Simulation summary

InAs, +1.2% biaxial strain in the (111) plane
functional: GFN1-xTB (tight binding)
remark: without LO-TO splitting
ω_max(Γ): 225 cm^-1
observed: unstrained InAs (zincblende, F-43m): highest zone-centre phonon = 217.4 cm⁻¹ (300 K, polarized micro-Raman)

Zn2STe (space group P3m1), -2.25% biaxial strain in the (11-20) plane, other dimensions held
functional: Stillinger-Weber (force field)
remark: without LO-TO splitting
ω_max(Γ): 440 cm^-1

GeSi3 (space group R3m), +2% biaxial strain in the (0001) plane, other dimensions held
functional: PET-OMat-S (machine-learned potential)
remark: without LO-TO splitting
ω_max(Γ): 463 cm^-1
observed: Si0.75Ge0.25 (diamond-type random alloy, Fd-3m): highest zone-centre phonon = 502 cm⁻¹ (film, 300 K, Raman scattering)

half-Heusler LuNiBi (space group F-43m)
functional: SevenNet-l3i5 (machine-learned potential)
remark: without LO-TO splitting
ω_max(Γ): 165 cm^-1

BaCu2S2 (space group I4/mmm), -1% uniaxial strain along [100]
functional: PBEsol
remark: without LO-TO splitting
ω_max(Γ): 303 cm^-1

Mg2SSe (space group P-4m2)
functional: LDA
remark: without LO-TO splitting
ω_max(Γ): 333 cm^-1

Sr3Ti2NbO9 (space group P4/mmm)
functional: SevenNet-l3i5 (machine-learned potential)
remark: without LO-TO splitting
ω_max(Γ): 612 cm^-1

paraelectric LiNbO3 (space group R-3c)
functional: PBEsol
remark: without LO-TO splitting
ω_max(Γ): 872 cm^-1
observed: LiNbO3 (R-3): highest zone-centre phonon = 738 cm⁻¹ (powder, Raman scattering)

Na2CoGaO4 (space group C2/m), +0.8% uniaxial strain along [010]
functional: PET-OMat-S+D3(BJ) (machine-learned potential)
remark: without LO-TO splitting
ω_max(Γ): 561 cm^-1

CsLuCl4 (space group R-3m)
functional: SevenNet-l3i5 (machine-learned potential)
remark: without LO-TO splitting
ω_max(Γ): 264 cm^-1

Ca2CrNiO6 (space group P4/mmm)
functional: PET-OMat-S (machine-learned potential)
remark: without LO-TO splitting
ω_max(Γ): 699 cm^-1

B20 CoSi
functional: GFN1-xTB (tight binding)
remark: without LO-TO splitting
ω_max(Γ): 410 cm^-1
observed: highest zone-centre phonon = 420 cm⁻¹ (single crystal, infrared reflectivity)

LiPtGa2 (space group Fm-3m)
functional: PBEsol
remark: without LO-TO splitting
ω_max(Γ): 357 cm^-1

GeSe, ultrathin sheet, +1.5% uniaxial strain along a shortest lattice vector
functional: PBE
remark: without LO-TO splitting
ω_max(Γ): 233 cm^-1

SnSi4Ge5 (space group R3m)
functional: GFN1-xTB (tight binding)
remark: without LO-TO splitting
ω_max(Γ): 348 cm^-1

rock salt AlN, +1.6% biaxial strain in the (111) plane, other dimensions held
functional: r2SCAN
remark: without LO-TO splitting
ω_max(Γ): 437 cm^-1
observed: AlN (F-43m): highest zone-centre phonon = 646 cm⁻¹ (film, infrared spectroscopic ellipsometry)

MgAgAs-type LuPtSb
functional: PBEsol
remark: without LO-TO splitting
ω_max(Γ): 148 cm^-1

Au2PtSnO4 (space group P-3m1)
functional: MACE-MPA-0 (machine-learned potential)
remark: without LO-TO splitting
ω_max(Γ): 493 cm^-1

α-GeTe (space group R3m)
functional: r2SCAN
remark: without LO-TO splitting
ω_max(Γ): 158 cm^-1
observed: highest zone-centre phonon = 123 cm⁻¹ (rhombohedral, A1 mode, Raman)

Mo3TaCo12 (space group R-3m)
functional: SevenNet-0 (machine-learned potential)
remark: without LO-TO splitting
ω_max(Γ): 253 cm^-1

NbS2, ultrathin sheet
functional: MACE-MPA-0 (machine-learned potential)
remark: without LO-TO splitting
ω_max(Γ): 351 cm^-1

SnSi4C5 (space group P3m1)
functional: GFN1-xTB (tight binding)
remark: without LO-TO splitting
ω_max(Γ): 876 cm^-1

PbSiC2 (space group P3m1), -1.5% biaxial strain in the (10-10) plane
functional: LDA
remark: without LO-TO splitting
ω_max(Γ): 837 cm^-1

SnS2, ultrathin sheet, +4.5% biaxial strain in its plane
functional: PBEsol+D3(BJ)
remark: without LO-TO splitting
ω_max(Γ): 335 cm^-1

GeSb4Se4 (space group P-3m1)
functional: LDA
remark: without LO-TO splitting
ω_max(Γ): 201 cm^-1

Al3AsSb2 (space group Imm2)
functional: r2SCAN
remark: without LO-TO splitting
ω_max(Γ): 346 cm^-1

FeCo (space group Pm-3m), on the lattice of TiCo
functional: SevenNet-0 (machine-learned potential)
remark: without LO-TO splitting
ω_max(Γ): 202 cm^-1

IrCoNiAl (space group F-43m)
functional: PET-OMat-S (machine-learned potential)
remark: without LO-TO splitting
ω_max(Γ): 324 cm^-1

BiSb (space group R3m)
functional: MACE-MPA-0 (machine-learned potential)
remark: doubtful: it relaxed to a cell whose proportions differ from the given one's by over 8%; without LO-TO splitting
ω_max(Γ): 132 cm^-1

3C-SiC (space group F-43m), +1% biaxial strain in the (111) plane
functional: PBEsol
remark: without LO-TO splitting
ω_max(Γ): 780 cm^-1
observed: unstrained SiC (3C (zinc blende), F-43m): highest zone-centre phonon = 797.5 cm⁻¹ (292 K, FTIR reflectance)

Ga4PAs2Sb (space group I-42m), on the lattice of In4PAs2Sb
functional: PET-OMAD-S (machine-learned potential)
remark: without LO-TO splitting
ω_max(Γ): 251 cm^-1

Ge2SiN4 (space group Cc), -3% uniaxial strain along [010], other dimensions held
functional: r2SCAN
remark: without LO-TO splitting
ω_max(Γ): 948 cm^-1